compound	symmetry	system	measured	functional	remark	result
Pd3Rh	Pmmn	-	-	MACE-MPA-0 (machine-learned potential)	-	shear modulus (Hill average) 54.94 GPa; Young's modulus (Hill average) 147.7 GPa; Poisson's ratio (Hill average) 0.344; longitudinal speed of sound in a polycrystal 4.477 km/s; transverse speed of sound in a polycrystal 2.182 km/s; elastic Debye temperature 294.7 K
B2 RhAl	Pm-3m	-1% biaxial strain in the (110) plane	-	TPSS	-	density of states within about 0.2 eV of the Fermi level 0.288 states/eV per atom; mean Fermi velocity 5.441 10⁵ m/s; energy relative to the unstrained cell 3.411 meV/atom; mean in-plane stress, positive in tension -4.181 GPa
indium monoantimonide (InSb)	Cmcm	(100)-plane biaxial strain: +2%	unstrained InSb (F-43m): volume 34.12 Å³/atom (diffraction)	r2SCAN	-	volume 30 Å³/atom
Li2Ga2Se3S	Fmm2	-	-	r2SCAN	-	electron effective mass 0.38 m_e
In3SSe2	Immm	-	-	MACE-MPA-0 (machine-learned potential)	-	formation energy -0.4 eV/atom
Zr2S3Se	Pm	-	-	rev-vdW-DF2	-	formation energy -1.6 eV/atom
orthorhombic CsPbBr3	Pnma	-	bulk modulus 17.5 GPa (orthorhombic perovskite, 300 K, high-pressure synchrotron powder XRD)	PBEsol	-	bulk modulus 15 GPa
ordered Cu2Cd0.5Hg0.5Br4	Amm2	-	-	GFN1-xTB (tight binding)	-	volume 28 Å³/atom
PbAs	C2/m	-	-	rev-vdW-DF2	-	volume 30 Å³/atom
AlCuPd2	Fm-3m	-	-	r2SCAN	-	formation energy -0.6 eV/atom
Ir6MnTa	P4/mmm	-	-	PBEsol	-	volume 14 Å³/atom
Au3Cu	P21/m	-	Au3Cu (Pm-3m): volume 15.58 Å³/atom (diffraction)	EAM (force field)	-	volume 15 Å³/atom
manganese aluminum (MnAl)	Pm-3m	(110)-plane biaxial strain: +1%	unstrained MnAl (τ, P4/mmm): ordered moment 1.94 μB (for Mn)	rSCAN	-	density of states within about 0.2 eV of the Fermi level 0.523 states/eV per atom; mean Fermi velocity 5.525 10⁵ m/s; spin polarisation near the Fermi level -39.86 %; largest spin moment on one atom 3.219 μB
thortveitite-type magnesium diarsenate	C2/m	-	-	PBEsol0	-	calculated band gap 6.0 eV
cupric selenide (CuSe)	R3m	-	-	PBEsol+D3(BJ)	-	density of states within about 0.2 eV of the Fermi level 0.686 states/eV per atom
Al5Cu4Ru	C2/m	-	-	PBEsol	-	density of states within about 0.2 eV of the Fermi level 0.350 states/eV per atom; shear modulus (Hill average) 70.46 GPa; Young's modulus (Hill average) 179.9 GPa; Poisson's ratio (Hill average) 0.277; longitudinal speed of sound in a polycrystal 6.243 km/s; transverse speed of sound in a polycrystal 3.467 km/s
ordered InAs0.875Sb0.125	I-42m	-	-	r2SCAN+rVV10	doubtful: it includes the strain energy of another functional's geometry	formation energy -0.3 eV/atom
Al3Ir3Ni2Ti2	P4mm	-	-	PET-OMat-S (machine-learned potential)	-	lowest optical phonon at the zone centre (negative if imaginary) 51.94 cm⁻¹
YPd5Al2	I4/mmm	-	-	HSE06	-	density of states within about 0.2 eV of the Fermi level 0.201 states/eV per atom
Ag2HfS2Se	C2/m	-2% uniaxial strain parallel to [010]	-	PET-OMat-S (machine-learned potential)	-	volume 24 Å³/atom
BaCo2Ge	P63/mmc	at p = 6 GPa	-	LDA	doubtful	volume 18 Å³/atom
Mg2Hg3S4Se	Imm2	-	-	PET-OMAD-S (machine-learned potential)	-	shear modulus (Hill average) 14.94 GPa; Young's modulus (Hill average) 41.10 GPa; Poisson's ratio (Hill average) 0.376; longitudinal speed of sound in a polycrystal 3.617 km/s; transverse speed of sound in a polycrystal 1.612 km/s; elastic Debye temperature 185.8 K
Fe2KS2	I4/mmm	-	-	HSE06	-	volume 17 Å³/atom
lithium rubidium molybdate (RbLiMoO4)	P31c	-	-	PBEsol	-	calculated band gap 4.5 eV